Relaxed structures from a DFT study of Cd on Be's site in BeO (P63mc)

They can include metastable forms and reference structures, such as a clean host or a free molecule. Learned potentials proposed many of the starting structures, and made any amorphous part.

A periodic cell (Be51CdO52, charge -2), relaxed in HSE06 with forces of up to 0.11 eV/Å left:
104
Lattice="6.7271 6.991 0 -2.6908 9.3213 0 4.0363 2.3303 8.741" pbc="T T T"
Be 2.73 10.878 0.002
Be 4.017 13.24 0
Cd 0.026 1.537 0.113
O 4.029 3.867 1.65
O 1.355 3.906 1.666
O 0.004 6.205 1.651
O 2.697 6.222 1.652
O 5.355 6.197 1.663
O -1.327 8.517 1.662
O 1.338 8.54 1.65
O 4.013 8.545 1.657
O 0.035 10.863 1.667
O 2.716 10.877 1.655
O 5.38 10.905 1.66
O 4.023 13.219 1.652
Be 2.679 3.091 2.181
Be 1.351 5.445 2.178
Be 4.027 5.422 2.184
Be 0.001 7.758 2.185
Be 2.684 7.774 2.181
Be -1.347 10.094 2.225
Be 1.362 10.091 2.176
Be 4.061 10.092 2.182
Be 2.688 12.429 2.179
Be 5.378 12.442 2.181
Be 4.032 14.781 2.172
Be 5.351 7.758 2.264
Be 6.725 10.131 2.268
O 6.704 8.559 2.486
O 2.681 3.095 3.839
O 4.014 5.404 3.835
O 1.353 5.468 3.818
O 0.011 7.743 3.837
O 2.663 7.778 3.828
O 1.378 10.084 3.813
O 4.056 10.093 3.833
O 2.689 12.426 3.826
O 5.369 12.459 3.825
O 4.034 14.775 3.815
O 5.234 7.691 3.937
O 8.196 7.683 3.918
O 6.717 10.265 3.938
Be 6.722 8.549 4.138
Be 2.68 6.229 4.346
Be 2.704 10.853 4.339
Be 4.04 13.232 4.337
Be 1.343 3.93 4.382
Be 4.023 3.867 4.378
Be 5.363 6.192 4.38
Be 1.336 8.54 4.366
Be 4 8.536 4.409
Be 0.031 10.844 4.372
Be 5.368 10.918 4.408
Be 6.729 13.203 4.367
Be 5.402 15.513 4.393
O 2.684 10.826 5.95
O 4.071 13.23 5.947
O 4.038 3.88 6.03
O 2.66 6.243 5.961
O 5.42 6.209 5.988
O 1.333 8.54 6.013
O 4.02 8.544 6.048
O 6.734 8.557 6.009
O 5.35 10.893 6.047
O 8.059 10.919 5.989
O 6.727 13.207 6.015
O 5.388 15.513 6.032
O 6.745 17.836 5.982
Be 2.627 3.071 6.501
Be 4.035 5.514 6.495
Be 5.408 7.776 6.54
Be 8.06 7.768 6.535
Be 1.341 10.098 6.538
Be 6.721 10.095 6.538
Be 2.766 12.383 6.467
Be 8.079 12.439 6.545
Be 4.039 14.749 6.543
Be 2.68 7.774 6.571
Be 4.023 10.096 6.581
Be 5.38 12.438 6.575
Be 6.725 14.755 6.562
O 4.023 5.869 7.999
O 9.041 9.889 8.006
O 3.108 12.185 7.952
O 6.726 5.413 8.189
O 8.04 7.692 8.204
O 2.635 7.834 8.216
O 5.431 7.81 8.208
O 4.053 10.023 8.221
O 6.656 10.115 8.204
O 5.472 12.445 8.221
O 8.093 12.441 8.192
O 6.73 14.759 8.211
O 8.059 17.099 8.186
Be 5.377 6.243 8.72
Be 4.049 8.521 8.732
Be 9.369 8.53 8.72
Be 6.738 8.56 8.723
Be 2.722 10.864 8.722
Be 5.36 10.874 8.73
Be 8.029 10.855 8.715
Be 4.063 13.171 8.725
Be 9.423 13.259 8.725
Be 5.362 15.506 8.732

A periodic cell (Be51CdO52, charge +1, net moment 1 μB), relaxed in HSE06 with forces of up to 0.25 eV/Å left:
104
Lattice="6.7271 6.991 0 -2.6908 9.3213 0 4.0363 2.3303 8.741" pbc="T T T"
Be 1.329 13.167 0
O 0 6.211 1.646
O -1.344 8.545 1.645
O 1.34 8.546 1.646
O 4.034 8.543 1.647
O 5.388 10.884 1.647
O 1.344 3.885 1.653
O 4.027 3.871 1.656
O 2.695 6.217 1.653
O 5.365 6.213 1.654
O 0.002 10.866 1.652
O 2.704 10.878 1.652
O 4.025 13.216 1.652
O 6.724 8.543 1.976
Be 2.693 3.103 2.192
Be 4.019 5.418 2.194
Be 1.348 5.454 2.184
Be 0.009 7.756 2.185
Be 2.674 7.768 2.185
Be 1.366 10.092 2.183
Be 4.039 10.103 2.185
Be 2.688 12.429 2.189
Be 5.376 12.448 2.183
Be 4.031 14.759 2.183
Be 5.283 7.715 2.26
Be -1.253 10.039 2.257
Be 6.725 10.207 2.258
O 1.344 5.441 3.823
O -0.002 7.765 3.829
O 2.687 7.774 3.826
O 1.347 10.095 3.822
O 4.041 10.095 3.827
O 2.684 12.43 3.849
O 5.382 12.43 3.825
O 4.038 14.762 3.824
O 2.693 3.107 3.852
O 4.034 5.426 3.851
O 5.364 7.761 3.866
O 8.083 7.756 3.865
O 6.724 10.115 3.866
Be 1.35 3.904 4.371
Be 4.037 3.88 4.377
Be 2.68 6.225 4.355
Be 5.389 6.2 4.373
Be 1.339 8.544 4.364
Be 6.726 8.546 4.395
Be 4.016 8.551 4.382
Be 0.017 10.869 4.371
Be 2.691 10.863 4.353
Be 5.361 10.889 4.381
Be 4.045 13.209 4.352
Be 6.728 13.206 4.364
Be 5.383 15.51 4.382
O 2.673 6.239 5.989
O 5.405 6.227 5.997
O 4.035 8.539 6.018
O 9.408 8.52 5.997
O 1.334 8.552 6.01
O 6.731 8.552 6.021
O 2.692 10.846 5.988
O 5.369 10.88 6.018
O 8.049 10.889 5.998
O 4.063 13.209 5.988
O 6.736 13.209 6.01
O 5.378 15.522 6.018
O 4.034 3.883 6.125
Be 4.034 5.545 6.501
Be 2.673 7.792 6.547
Be 9.327 10.047 6.502
Be 1.34 10.096 6.541
Be 2.783 12.373 6.496
Be 5.408 12.432 6.548
Be 8.075 12.44 6.541
Be 4.039 14.748 6.545
Be 8.059 7.741 6.553
Be 5.39 7.782 6.553
Be 4.04 10.081 6.55
Be 6.705 10.105 6.552
Be 6.728 14.757 6.551
O 4.036 5.817 8.111
O 9.091 9.909 8.117
O 3.015 12.24 8.109
O 6.705 5.406 8.203
O 8.028 7.692 8.203
O 2.647 7.843 8.2
O 5.417 7.818 8.201
O 4.061 10.044 8.198
O 6.667 10.104 8.2
O 5.467 12.429 8.202
O 8.108 12.427 8.2
O 6.726 14.759 8.205
O 8.055 17.122 8.201
Cd 4.036 3.876 8.656
Be 5.423 6.309 8.733
Be 4.045 8.538 8.734
Be 9.335 8.458 8.737
Be 6.728 8.558 8.738
Be 2.751 10.792 8.73
Be 5.367 10.87 8.734
Be 7.967 10.867 8.733
Be 4.147 13.176 8.733
Be 6.766 13.212 8.739
Be 9.384 13.318 8.731
Be 8.046 15.566 8.739

A periodic cell (Be51CdO52, charge +2, net moment 2 μB), relaxed in HSE06:
104
Lattice="6.7271 6.991 0 -2.6908 9.3213 0 4.0363 2.3303 8.741" pbc="T T T"
Be 5.307 6.118 0.017
Be -0.012 6.21 0.007
Be 2.701 6.217 0.013
Be -1.282 8.459 0.001
Be 1.328 8.54 0
Be 3.904 8.549 0.015
Be 0.143 10.843 0.006
Be 2.729 10.888 0.005
Be 5.305 10.999 0.025
Be 1.351 13.167 0.009
Be 4.006 13.24 0.005
Be 1.461 3.942 0.05
O -0.001 6.209 1.645
O 2.688 6.209 1.649
O 1.339 8.545 1.645
O 4.025 8.543 1.648
O -1.344 8.55 1.642
O 5.388 10.881 1.645
O 1.351 3.874 1.66
O 4.032 3.873 1.659
O 5.365 6.217 1.653
O 0.008 10.867 1.654
O 2.706 10.88 1.653
O 4.03 13.217 1.651
O 6.719 8.546 1.94
Be 2.705 3.095 2.208
Be 4.02 5.418 2.197
Be 1.343 5.454 2.195
Be 0.009 7.758 2.191
Be 2.667 7.767 2.191
Be 1.369 10.091 2.189
Be 4.033 10.102 2.196
Be 2.694 12.429 2.193
Be 5.376 12.452 2.193
Be 4.036 14.76 2.187
Be 5.284 7.723 2.261
Be -1.254 10.045 2.257
Be 6.721 10.197 2.264
O 1.342 5.44 3.824
O -0.003 7.767 3.829
O 2.684 7.772 3.825
O 1.346 10.097 3.826
O 4.038 10.097 3.829
O 5.383 12.429 3.825
O 4.04 14.763 3.821
O 2.696 3.109 3.86
O 4.033 5.427 3.854
O 5.363 7.761 3.863
O 8.081 7.76 3.862
O 6.722 10.112 3.864
O 2.686 12.433 3.853
Be 2.673 6.228 4.348
Be 1.344 3.904 4.369
Be 4.04 3.879 4.352
Be 5.396 6.202 4.358
Be 1.337 8.546 4.364
Be 6.724 8.545 4.388
Be 4.013 8.553 4.376
Be 0.016 10.867 4.37
Be 2.69 10.863 4.354
Be 5.36 10.89 4.382
Be 4.051 13.211 4.351
Be 6.726 13.21 4.366
Be 5.385 15.514 4.38
O 2.673 6.238 5.989
O 5.405 6.221 5.992
O 4.031 8.539 6.014
O 6.723 8.546 6.02
O 9.405 8.529 6.005
O 1.335 8.557 6.014
O 2.691 10.852 5.994
O 5.368 10.879 6.019
O 8.041 10.891 5.999
O 4.07 13.214 5.988
O 6.739 13.212 6.013
O 5.38 15.527 6.02
O 4.032 3.892 6.159
Be 4.034 5.538 6.43
Be 8.055 7.745 6.542
Be 2.67 7.797 6.534
Be 5.38 7.777 6.518
Be 1.34 10.1 6.538
Be 4.04 10.082 6.543
Be 6.696 10.099 6.54
Be 9.316 10.056 6.477
Be 2.804 12.374 6.487
Be 5.415 12.43 6.545
Be 8.069 12.441 6.533
Be 4.05 14.749 6.536
Be 6.73 14.761 6.547
O 4.053 5.84 8.114
O 9.071 9.934 8.125
O 3.037 12.257 8.109
O 6.725 5.406 8.207
O 8.023 7.709 8.204
O 2.651 7.832 8.198
O 5.367 7.767 8.189
O 4.058 10.043 8.198
O 6.656 10.073 8.199
O 5.483 12.421 8.204
O 8.115 12.423 8.203
O 6.733 14.764 8.207
O 8.056 17.134 8.206
Cd 4.045 3.856 8.634

A periodic cell (Be51CdO52), relaxed in DD-RSH-CAM with forces of up to 0.12 eV/Å left:
104
Lattice="6.7271 6.991 0 -2.6908 9.3213 0 4.0363 2.3303 8.741" pbc="T T T"
O -0.001 6.214 1.647
O 1.343 8.545 1.647
O 4.041 8.541 1.648
O -1.345 8.553 1.645
O 5.392 10.879 1.647
O 1.337 3.881 1.651
O 4.028 3.873 1.652
O 2.692 6.216 1.653
O 5.37 6.221 1.652
O -0.005 10.863 1.651
O 2.702 10.876 1.651
O 4.028 13.216 1.651
O 6.725 8.545 2.022
Be 2.685 3.1 2.187
Be 1.343 5.442 2.182
Be 4.028 5.428 2.189
Be 0.002 7.766 2.183
Be 2.687 7.769 2.183
Be 1.353 10.093 2.18
Be 4.047 10.096 2.181
Be 2.688 12.429 2.186
Be 5.381 12.437 2.181
Be 4.033 14.769 2.179
Be 5.352 7.754 2.285
Be -1.322 10.08 2.286
Be 6.724 10.129 2.286
O 2.686 3.103 3.845
O 1.344 5.444 3.823
O 4.032 5.427 3.843
O 0 7.764 3.831
O 2.685 7.773 3.828
O 1.351 10.094 3.821
O 4.044 10.094 3.829
O 2.688 12.429 3.839
O 5.381 12.434 3.826
O 4.038 14.766 3.823
O 8.103 7.743 3.897
O 5.346 7.751 3.897
O 6.722 10.138 3.898
Be 2.694 10.862 4.35
Be 4.044 13.214 4.349
Be 1.34 3.902 4.379
Be 4.032 3.879 4.384
Be 2.68 6.223 4.352
Be 5.384 6.208 4.377
Be 1.341 8.544 4.362
Be 4.023 8.543 4.388
Be 6.727 8.547 4.375
Be 0.011 10.861 4.377
Be 5.372 10.889 4.387
Be 6.728 13.207 4.362
Be 5.387 15.521 4.387
O 2.672 6.241 5.983
O 5.406 6.223 5.998
O 4.03 8.542 6.026
O 9.415 8.52 5.997
O 1.334 8.551 6.011
O 6.732 8.551 6.027
O 2.693 10.844 5.981
O 5.366 10.883 6.025
O 8.053 10.895 6
O 4.065 13.211 5.98
O 6.736 13.209 6.011
O 5.38 15.516 6.025
O 4.036 3.883 6.075
Be 4.035 5.529 6.505
Be 8.062 7.746 6.549
Be 2.675 7.789 6.549
Be 5.391 7.779 6.55
Be 1.34 10.101 6.539
Be 6.711 10.104 6.55
Be 9.34 10.054 6.511
Be 2.771 12.381 6.497
Be 5.403 12.432 6.549
Be 8.079 12.437 6.539
Be 4.036 14.747 6.543
Be 4.038 10.086 6.553
Be 6.727 14.757 6.552
O 4.033 5.803 8.081
O 9.103 9.915 8.086
O 3.01 12.244 8.075
O 6.707 5.408 8.202
O 8.03 7.698 8.204
O 2.649 7.838 8.202
O 5.411 7.816 8.203
O 4.062 10.048 8.201
O 6.67 10.1 8.201
O 5.463 12.429 8.203
O 8.104 12.429 8.199
O 6.727 14.758 8.207
O 8.06 17.117 8.2
Cd 4.041 3.882 8.738
Be 5.4 6.3 8.721
Be 4.044 8.544 8.733
Be 9.336 8.482 8.722
Be 6.723 8.553 8.735
Be 2.756 10.814 8.719
Be 7.987 10.85 8.721
Be 5.375 10.867 8.733
Be 4.129 13.167 8.721
Be 6.762 13.207 8.739
Be 9.403 13.306 8.721
Be 5.363 15.504 8.738
Be 8.053 15.565 8.739

A periodic cell (Be51CdO52, charge -1, net moment 1 μB), relaxed in DD-RSH-CAM with forces of up to 0.16 eV/Å left:
104
Lattice="6.7271 6.991 0 -2.6908 9.3213 0 4.0363 2.3303 8.741" pbc="T T T"
Cd 0.011 1.549 0.06
O 0.001 6.211 1.649
O 1.34 8.543 1.649
O 1.344 3.896 1.661
O 4.028 3.87 1.651
O 2.693 6.219 1.652
O 5.36 6.209 1.661
O -1.335 8.538 1.656
O 4.024 8.541 1.656
O 0.013 10.861 1.662
O 2.707 10.877 1.653
O 5.385 10.895 1.658
O 4.027 13.218 1.651
Be 2.68 3.095 2.182
Be 1.347 5.443 2.18
Be 4.026 5.426 2.186
Be 0.001 7.762 2.183
Be 2.684 7.771 2.182
O 6.718 8.547 2.221
Be 1.357 10.093 2.179
Be 4.053 10.095 2.18
Be 2.688 12.43 2.182
Be 5.379 12.44 2.181
Be 4.032 14.776 2.175
Be 5.348 7.755 2.287
Be -1.325 10.081 2.281
Be 6.724 10.131 2.286
O 2.683 3.099 3.841
O 4.024 5.42 3.838
O 1.346 5.453 3.822
O 0.005 7.756 3.834
O 2.676 7.774 3.829
O 1.362 10.088 3.819
O 4.049 10.093 3.833
O 2.69 12.427 3.831
O 5.377 12.444 3.827
O 4.038 14.77 3.821
O 5.303 7.729 3.919
O 8.14 7.72 3.914
O 6.719 10.186 3.919
Be 6.725 8.548 4.283
Be 2.698 10.858 4.346
Be 4.043 13.221 4.345
Be 1.34 3.913 4.381
Be 4.029 3.875 4.378
Be 2.679 6.224 4.35
Be 5.376 6.202 4.379
Be 1.341 8.541 4.364
Be 4.014 8.539 4.398
Be 0.021 10.855 4.377
Be 5.37 10.9 4.396
Be 6.728 13.207 4.364
Be 5.395 15.518 4.392
O 4.037 3.882 6.04
O 2.665 6.242 5.971
O 5.413 6.218 5.991
O 1.334 8.545 6.011
O 4.026 8.542 6.035
O 9.424 8.516 5.989
O 6.733 8.553 6.01
O 2.689 10.835 5.967
O 5.36 10.886 6.035
O 8.054 10.905 5.993
O 4.069 13.218 5.965
O 6.732 13.209 6.012
O 5.385 15.515 6.027
Be 2.621 3.067 6.508
Be 4.035 5.521 6.502
Be 5.398 7.777 6.546
Be 8.062 7.756 6.542
Be 1.341 10.099 6.538
Be 6.716 10.099 6.545
Be 2.766 12.383 6.487
Be 8.079 12.437 6.54
Be 4.037 14.747 6.542
Be 2.677 7.782 6.559
Be 4.031 10.089 6.565
Be 5.394 12.434 6.559
Be 6.726 14.756 6.556
O 4.027 5.845 8.035
O 9.071 9.9 8.044
O 3.056 12.215 8.015
O 6.722 5.414 8.193
O 8.035 7.695 8.203
O 2.642 7.837 8.207
O 5.423 7.815 8.204
O 4.058 10.036 8.208
O 6.663 10.108 8.202
O 5.466 12.436 8.209
O 8.092 12.438 8.193
O 6.728 14.758 8.207
O 8.059 17.102 8.191
Be 5.387 6.274 8.717
Be 4.046 8.534 8.731
Be 9.352 8.505 8.718
Be 6.73 8.557 8.729
Be 2.741 10.837 8.717
Be 5.369 10.869 8.731
Be 8.01 10.852 8.716
Be 4.098 13.168 8.72
Be 6.761 13.207 8.739
Be 9.412 13.283 8.72
Be 5.363 15.506 8.734
Be 8.053 15.565 8.738

A periodic cell (Be51CdO52, charge -2), relaxed in DD-RSH-CAM:
104
Lattice="6.7271 6.991 0 -2.6908 9.3213 0 4.0363 2.3303 8.741" pbc="T T T"
Be 2.733 10.876 0
Cd 0.03 1.538 0.102
O 1.336 8.542 1.649
O 1.355 3.907 1.668
O 4.029 3.867 1.652
O 0.003 6.204 1.651
O 2.698 6.223 1.651
O 5.353 6.197 1.665
O -1.326 8.513 1.66
O 4.013 8.543 1.658
O 0.039 10.864 1.667
O 2.715 10.878 1.655
O 5.38 10.905 1.659
O 4.023 13.219 1.65
Be 2.68 3.091 2.182
Be 1.353 5.444 2.178
Be 4.027 5.423 2.186
Be -0.001 7.757 2.185
Be 2.682 7.775 2.18
Be -1.35 10.095 2.223
Be 1.36 10.094 2.178
Be 4.06 10.093 2.179
Be 2.688 12.429 2.181
Be 5.376 12.441 2.18
Be 4.032 14.78 2.171
Be 5.348 7.757 2.274
Be 6.725 10.131 2.273
O 6.7 8.559 2.492
O 2.683 3.096 3.841
O 4.013 5.404 3.838
O 1.352 5.467 3.819
O 0.009 7.744 3.839
O 2.663 7.778 3.829
O 1.378 10.084 3.816
O 4.056 10.094 3.832
O 2.689 12.427 3.828
O 5.37 12.459 3.825
O 4.034 14.774 3.817
O 5.23 7.689 3.94
O 8.196 7.684 3.919
O 6.719 10.269 3.94
Be 6.722 8.549 4.11
Be 2.678 6.229 4.346
Be 2.705 10.852 4.339
Be 4.043 13.232 4.337
Be 1.342 3.93 4.386
Be 4.021 3.869 4.383
Be 5.362 6.193 4.383
Be 1.337 8.539 4.364
Be 4.001 8.535 4.409
Be 0.028 10.844 4.374
Be 5.37 10.917 4.407
Be 6.73 13.205 4.366
Be 5.403 15.517 4.393
O 2.686 10.826 5.949
O 4.072 13.229 5.947
O 4.04 3.879 6.033
O 2.66 6.243 5.961
O 5.42 6.21 5.989
O 1.333 8.541 6.013
O 4.02 8.545 6.047
O 6.734 8.556 6.024
O 5.352 10.893 6.046
O 8.057 10.917 5.991
O 6.728 13.208 6.015
O 5.388 15.514 6.033
O 6.744 17.835 5.984
Be 2.622 3.068 6.503
Be 4.036 5.52 6.498
Be 5.41 7.779 6.541
Be 8.057 7.769 6.536
Be 1.342 10.098 6.539
Be 6.719 10.091 6.54
Be 2.773 12.379 6.47
Be 8.078 12.439 6.544
Be 4.04 14.749 6.544
Be 2.679 7.776 6.567
Be 4.025 10.094 6.577
Be 5.383 12.436 6.572
Be 6.725 14.756 6.56
O 4.021 5.872 7.999
O 9.04 9.888 8.007
O 3.112 12.183 7.951
O 6.724 5.412 8.19
O 8.038 7.688 8.209
O 2.634 7.839 8.213
O 5.428 7.809 8.211
O 4.056 10.022 8.22
O 6.657 10.114 8.208
O 5.478 12.443 8.219
O 8.095 12.441 8.191
O 6.729 14.759 8.21
O 8.057 17.101 8.186
Be 5.372 6.248 8.716
Be 4.048 8.524 8.732
Be 9.361 8.528 8.715
Be 6.734 8.557 8.721
Be 8.026 10.85 8.711
Be 2.729 10.862 8.715
Be 5.364 10.872 8.729
Be 4.071 13.165 8.719
Be 9.423 13.269 8.718
Be 5.36 15.504 8.733
Be 8.052 15.573 8.737

A periodic cell (Be51CdO52, charge +1, net moment 1 μB), relaxed in DD-RSH-CAM:
104
Lattice="6.7271 6.991 0 -2.6908 9.3213 0 4.0363 2.3303 8.741" pbc="T T T"
O -0.001 6.212 1.647
O -1.343 8.55 1.645
O 1.339 8.546 1.647
O 4.036 8.54 1.647
O 5.392 10.885 1.647
O 1.339 3.884 1.652
O 4.025 3.868 1.655
O 2.694 6.217 1.652
O 5.364 6.218 1.653
O 0 10.861 1.651
O 2.707 10.877 1.651
O 4.025 13.22 1.651
O 6.724 8.545 2.031
Be 2.693 3.102 2.193
Be 4.017 5.413 2.19
Be 1.351 5.457 2.182
Be 0.011 7.752 2.184
Be 2.669 7.768 2.183
Be 1.372 10.093 2.181
Be 4.04 10.103 2.185
Be 2.688 12.429 2.188
Be 5.372 12.454 2.182
Be 4.03 14.76 2.184
Be 5.245 7.693 2.279
Be -1.216 10.019 2.279
Be 6.725 10.252 2.279
O 2.692 3.107 3.848
O 1.344 5.441 3.82
O 4.034 5.429 3.845
O -0.002 7.765 3.828
O 2.687 7.774 3.824
O 1.346 10.094 3.82
O 4.041 10.096 3.827
O 2.685 12.43 3.844
O 5.382 12.43 3.824
O 4.038 14.762 3.824
O 5.362 7.76 3.869
O 8.086 7.754 3.869
O 6.723 10.119 3.869
Be 1.354 3.905 4.377
Be 4.037 3.881 4.386
Be 2.681 6.225 4.355
Be 5.388 6.196 4.377
Be 1.34 8.545 4.365
Be 6.727 8.547 4.407
Be 4.013 8.553 4.387
Be 0.019 10.871 4.377
Be 2.69 10.865 4.353
Be 5.358 10.891 4.387
Be 4.043 13.207 4.352
Be 6.729 13.207 4.365
Be 5.383 15.508 4.388
O 2.672 6.239 5.986
O 5.405 6.226 5.997
O 4.034 8.541 6.019
O 9.409 8.519 5.997
O 1.335 8.551 6.01
O 6.73 8.55 6.02
O 2.692 10.846 5.986
O 5.37 10.879 6.019
O 8.049 10.89 5.997
O 4.064 13.209 5.986
O 6.735 13.209 6.01
O 5.379 15.522 6.02
O 4.035 3.883 6.102
Be 4.033 5.539 6.498
Be 2.674 7.791 6.547
Be 9.331 10.049 6.503
Be 1.34 10.096 6.54
Be 4.039 10.083 6.55
Be 2.779 12.375 6.493
Be 5.407 12.432 6.547
Be 8.075 12.44 6.54
Be 4.039 14.748 6.545
Be 8.061 7.742 6.553
Be 5.388 7.78 6.553
Be 6.707 10.106 6.552
Be 6.729 14.757 6.552
O 4.035 5.803 8.106
O 9.1 9.915 8.11
O 3.009 12.243 8.102
O 6.705 5.405 8.204
O 8.028 7.692 8.204
O 2.647 7.842 8.201
O 5.416 7.817 8.201
O 4.061 10.042 8.199
O 6.665 10.104 8.2
O 5.467 12.428 8.202
O 8.108 12.427 8.2
O 6.726 14.759 8.206
O 8.056 17.123 8.201
Cd 4.038 3.883 8.667
Be 5.414 6.31 8.721
Be 4.045 8.539 8.731
Be 9.33 8.466 8.722
Be 6.726 8.557 8.733
Be 2.757 10.797 8.718
Be 5.369 10.868 8.731
Be 7.971 10.857 8.72
Be 4.145 13.169 8.72
Be 6.766 13.21 8.735
Be 9.392 13.319 8.719
Be 5.364 15.498 8.737
Be 8.047 15.568 8.735

A periodic cell (Be51CdO52, charge +2, net moment 2 μB), relaxed in DD-RSH-CAM:
104
Lattice="6.7271 6.991 0 -2.6908 9.3213 0 4.0363 2.3303 8.741" pbc="T T T"
Be 1.493 3.973 0.05
Be -0.004 6.217 0.002
Be 2.694 6.224 0
Be 2.716 10.882 0.001
Be 5.263 11.014 0.029
Be 1.352 13.173 0.002
O -0.001 6.209 1.646
O 2.687 6.209 1.648
O 1.339 8.543 1.648
O 4.028 8.539 1.649
O -1.342 8.552 1.644
O 5.39 10.878 1.641
O 4.03 13.217 1.648
O 1.347 3.872 1.653
O 4.029 3.87 1.657
O 5.362 6.218 1.652
O 0.006 10.862 1.657
O 2.708 10.876 1.653
O 6.719 8.543 2.014
Be 2.709 3.091 2.209
Be 4.017 5.413 2.191
Be 1.346 5.463 2.194
Be 0.012 7.754 2.19
Be 2.664 7.767 2.187
Be 1.374 10.088 2.189
Be 4.028 10.095 2.199
Be 2.693 12.427 2.19
Be 5.373 12.461 2.194
Be 4.033 14.759 2.185
Be 5.241 7.694 2.28
Be -1.21 10.015 2.284
Be 6.723 10.246 2.285
O 1.342 5.438 3.82
O 4.033 5.427 3.85
O -0.002 7.765 3.829
O 2.683 7.773 3.824
O 1.347 10.096 3.826
O 4.04 10.095 3.83
O 2.686 12.431 3.846
O 5.381 12.428 3.824
O 4.041 14.762 3.82
O 2.695 3.105 3.855
O 5.364 7.76 3.866
O 8.086 7.754 3.869
O 6.724 10.113 3.864
Be 2.671 6.23 4.338
Be 1.35 3.903 4.377
Be 4.04 3.875 4.353
Be 5.399 6.199 4.356
Be 1.336 8.547 4.365
Be 6.728 8.543 4.407
Be 4.012 8.552 4.382
Be 0.018 10.867 4.382
Be 2.69 10.864 4.355
Be 5.357 10.89 4.388
Be 4.047 13.21 4.351
Be 6.725 13.208 4.365
Be 5.385 15.508 4.387
O 2.674 6.238 5.978
O 5.403 6.222 5.986
O 4.031 8.538 6.017
O 6.725 8.546 6.026
O 9.408 8.528 6.006
O 1.335 8.556 6.013
O 2.693 10.854 5.992
O 5.368 10.878 6.02
O 8.046 10.89 5.999
O 4.067 13.211 5.987
O 6.739 13.209 6.011
O 5.379 15.523 6.023
O 4.032 3.897 6.13
Be 4.033 5.517 6.356
Be 8.061 7.742 6.549
Be 2.668 7.797 6.528
Be 5.383 7.778 6.526
Be 1.341 10.102 6.54
Be 4.039 10.083 6.545
Be 6.699 10.103 6.548
Be 9.32 10.054 6.496
Be 2.796 12.376 6.487
Be 5.413 12.43 6.543
Be 8.069 12.438 6.53
Be 4.05 14.745 6.533
Be 6.73 14.758 6.548
O 4.044 5.865 8.088
O 9.101 9.945 8.125
O 3.016 12.268 8.111
O 6.719 5.405 8.21
O 8.026 7.705 8.208
O 2.655 7.825 8.198
O 5.375 7.766 8.195
O 4.058 10.045 8.199
O 6.662 10.085 8.201
O 5.47 12.423 8.203
O 8.111 12.427 8.204
O 6.732 14.761 8.208
O 8.059 17.129 8.207
Cd 4.047 3.866 8.659
Be 9.334 8.465 8.736
Be 2.759 10.795 8.73
Be 5.37 10.864 8.737
Be 7.954 10.861 8.737
Be 4.168 13.169 8.738
Be 8.042 15.574 8.74
